formula & space group & case & theory & magnetic moment [μB per atom] & experiment \\
\hline
MnCo$_2$Ge & Fm$\bar{3}$m & uniaxial [111] strain of +1.6%, laterally clamped & HSE06 & 1.43 & unstrained MnCo2Ge (Fm-3m): saturation moment per atom = 1.25 μB (polycrystal, 4.2 K, magnetisation at 70 kOe) \\